formula	space group	experiment	method	volume [Å³ per atom]
titania (TiO2)	#152	TiO2 (P42/mnm): volume 10.41 Å³/atom (diffraction)	MACE-MPA-0 (machine-learned potential)	19.7